Calculated properties

compound, symmetry, functional, mean atomic volume [A^3/atom], observed
Al₂W, P6₄22, r2SCAN meta-GGA, 15, -
GdZnGe, P63/mmc, r²SCAN+rVV10, 20, -
Ga₂Ho, P6/mmm, r2SCAN meta-GGA, 20, volume 20.51 Å³/atom (diffraction)
IrAsSe, P2₁3, r2SCAN meta-GGA, 18, -
Pd₇RhSm₈Sb₁₆, I4̄m2, DFT (PBEsol), 23, -
Cs₂GeTe₃O₁₂, R3̄m, HSE06 hybrid DFT, 14, -
Pd₂ZrCa, Fm3̄m, r2SCAN meta-GGA, 20, -
AcAs5, P21/m, r2SCAN meta-GGA, 26, -
LaTiN2, P4/nmm, r2SCAN meta-GGA, 14, -
W5CdB18, P3m1, r2SCAN meta-GGA, 10, -
Na2ZnNb(PO4)3, Cc, HSE06 hybrid DFT, 13, -
MgBe15Sn16P32, P-4, r2SCAN meta-GGA, 20, -
TaHf₄N₄, I4/m, r2SCAN meta-GGA, 12, -
GaCdSbS, Pca2₁, r²SCAN+rVV10, 27, -
RbCdBi, P4/nmm, r²SCAN+rVV10, 35, -
VSrTeO₆, P3̄1c, r2SCAN meta-GGA, 14, -
SnCaSe₂, I4₁/amd, r2SCAN meta-GGA, 27, -
Sr5Au2O8, I4/mmm, r2SCAN meta-GGA, 15, Sr5Au2O8 (F222): volume 14.97 Å³/atom (diffraction)
Cd₃Au₂K, C2/m, DFT-LDA, 24, -
In₂Mg₃Se₆, R3, r²SCANh, 28, -
Mg6AgIn3, P21/m, r2SCAN meta-GGA, 22, -
ZnBa₃O₄, R3̄c, r²SCAN+rVV10, 18, -
Nb2Se3, P21/m, r2SCAN meta-GGA, 21, volume 20.02 Å³/atom (diffraction)
Cu₈Ag₁₆SbP₇S₃₂, I4̄, r²SCANh, 20, -